1. beta-Si3N4(0001), 7.3 Å thick film: DFT (LDA) (remark: doubtful: it includes the strain energy of another functional's geometry) γ_surf 3.06 J/m^2 [experimental value: Si3N4 (phase not stated): mean surface energy 1.8 J/m² (powder, clean, not oxidised)]
2. monoclinic Al5GaNP2As3 (space group Cm), neutral P_As (site 2 of 3), 36-atom cell, chemical potentials of the pure elements: DFT-PBEsol (remark: doubtful: it includes the strain energy of another functional's geometry) ΔEf -0.31 eV
3. rhombohedral GaP (space group R-3m), neutral V_Ga, 28-atom supercell: DFT-PBEsol theoretical largest spacing between adjacent energy levels near the Fermi level 0.217 eV, theoretical energy separation between the highest filled and lowest empty states 0.000 eV [experimental value: undoped GaP (cubic (Td)): band gap 2.35 eV (single crystal, indirect)]
4. NaLiTa2O6 (space group R3), neutral Na-on-Li antisite, 40-atom cell, from the pure elements: SevenNet-l3i5 (machine-learned potential) ΔEf 0.33 eV
5. hexagonal BP (space group P63/mmc), 2D sheet, 2-layer slab: DFT-HSE06 theoretical minimum direct band gap 0.823 eV [experimental value: BP (F-43m): smallest direct gap 4.25 eV (film, photo- and electroreflectance)]
6. tetragonal Y2PBr2Cl (space group P4/mmm): MACE-MPA-0 (machine-learned potential) mean atomic volume 29.3 Å³/atom
7. monoclinic Ga2Al5As5Sb2 (space group Cm), Zn_Al (site 1 of 5), 1 in every 15 substituted: PET-OMat-S (machine-learned potential) substitution energy E_sub 0.44 eV
8. orthorhombic TaVH(010) (space group Fdd2), 4.5 Å thick film: r2SCAN+rVV10 E_vac − EF 4.54 eV
9. LuFe2B2C (space group Fmmm): DFT (LDA) mean atomic volume 10.2 Å³/atom
10. Bi, thin (0001)-oriented layer, ~8 Å thick, outermost Bi replaced by Sn: DFT-PBE theoretical band-gap energy 0.00 eV
11. orthorhombic MoGeSi (space group Pnma): DFT-PBE (remark: doubtful: it includes the strain energy of another functional's geometry) formation energy per atom -0.25 eV/atom
12. orthorhombic SrPbLa4O8 (space group Amm2): MACE-MPA-0 (machine-learned potential) highest Gamma-point phonon wavenumber of the calculated cell 490.3 cm⁻¹